Computed values

[WC] (001)-oriented marcasite-type RuN2 surface, t_film = 6.7 Å: work function φ = 3.9 eV
[DFT (PBEsol)] (11-20)-oriented ZrNb2MoN4 surface (#156), t_film = 6.0 Å: work function φ = 3.8 eV
[HISS] CaPd2Sn, (100) film, about 8 Å thick (on the ordered crystal's own axes), with Al for the outermost Sn: work function φ = 2.8 eV
[rVV10] VMoNbS6 (#8), sheet, 2-layer stack: work function φ = 6.0 eV
[r2SCAN meta-GGA] Ca2Rh2Sb (C2/c), (100) surface, 4.8 Å film: work function φ = 3.2 eV
[DFT (PBEsol)] InSnTe, Ga-for-Sn substitution in a sheet, site fraction 1/8 (remark: doubtful): work function φ = 4.9 eV
[r²SCAN+D3(BJ)] Nb2Se (P4/nmm), sheet, 2 layers: work function φ = 4.0 eV
[r2SCAN meta-GGA] Zr5Ga3, (101) film, about 7 Å thick: work function φ = 3.7 eV
[MS-PBEl] (110)-oriented Cu4Zn4Al surface (#139), t_film = 11.0 Å: work function φ = 4.3 eV
[DFT (PBEsol)] (010)-oriented La2PdGe2 surface (#12), t_film = 8.8 Å: work function φ = 3.3 eV
[r2SCAN meta-GGA] (100)-oriented Ta2Si surface (#62), t_film = 13.4 Å: work function φ = 3.8 eV
[DFT (PBEsol)] (001)-oriented Ti5VGa6 surface (#71), t_film = 5.8 Å: work function φ = 4.2 eV
[r²SCAN+rVV10] (100)-oriented AuAg2Sn surface (#119), t_film = 8.6 Å: work function φ = 4.5 eV
[r²SCAN+SOC] (0001)-oriented ZrTi6Ge4 surface (#166), t_film = 7.0 Å: work function φ = 4.6 eV
[DFT (PBEsol)] (010)-oriented Ag2PdO2 surface (#71), t_film = 6.7 Å: work function φ = 5.1 eV
[DFT-LDA] (100)-oriented BaMg2Ge2 surface (#139), t_film = 4.6 Å: work function φ = 2.0 eV
[r2SCAN meta-GGA] (100)-oriented YTaGe surface (#129), t_film = 4.0 Å: work function φ = 3.3 eV
[HSE06 hybrid DFT] Sc4RhInGa2 (R-3m), (11-20) surface, 9.5 Å film: work function φ = 3.6 eV
[HSE12s] CaCo4Sn6, (001) film, ~9 Å thick, indexed on the ordered crystal's axes, outermost Sn replaced by Si: work function φ = 4.9 eV
[DFT (PBEsol)] (100)-oriented BaInGa2Ge surface (#5), t_film = 4.8 Å: work function φ = 3.8 eV
[DFT (PBEsol)] (110)-oriented Y4IrAg3 surface (#123), t_film = 4.9 Å: work function φ = 3.2 eV
[r2SCAN meta-GGA] (110)-oriented bcc Fe surface (#229), t_film = 11.8 Å: work function φ = 4.9 eV; vs expt.: work function 5.12 eV ((110) face)
[DFT (PBEsol)] (11-20)-oriented MgTi5 surface (#187), t_film = 8.8 Å: work function φ = 3.4 eV
[r2SCAN meta-GGA] (010)-oriented BaPtBi3 surface (#31), t_film = 19.6 Å: work function φ = 3.2 eV
[HSE06 hybrid DFT] (001)-oriented TiVGe surface (#139), t_film = 6.9 Å: work function φ = 3.6 eV
[GAM] (11-20)-oriented SnGe3 surface (#148), t_film = 15.5 Å: work function φ = 4.3 eV
[DFT (PBEsol)] (110)-oriented RuIr3 surface (#123), t_film = 7.6 Å: work function φ = 5.5 eV
[rMS-RPBEl] SrIrIn2, (001) film, t ≈ 8 Å, outermost In atoms replaced with Al (remark: doubtful): work function φ = 3.6 eV
[DFT (PBEsol)] (110)-oriented V8Al surface (#139), t_film = 6.3 Å: work function φ = 4.8 eV
[v2-sregTM] (110)-oriented YScInAl surface (#216), t_film = 10.0 Å: work function φ = 3.6 eV
[r²SCAN+rVV10] (110)-oriented Sc2NO surface (#15), t_film = 9.5 Å: work function φ = 3.4 eV
[DFT (PBEsol)] (010)-oriented Ag3TeSe4 surface (#31), t_film = 14.5 Å: work function φ = 5.4 eV